KNbO3 (Pm): theory against experiment

Volume. Calculations give 12.83 Å³/atom with PBEsol and 12.88 Å³/atom with PET-OMAD-S (machine-learned potential). Experiment gives 13.00 Å³/atom (diffraction).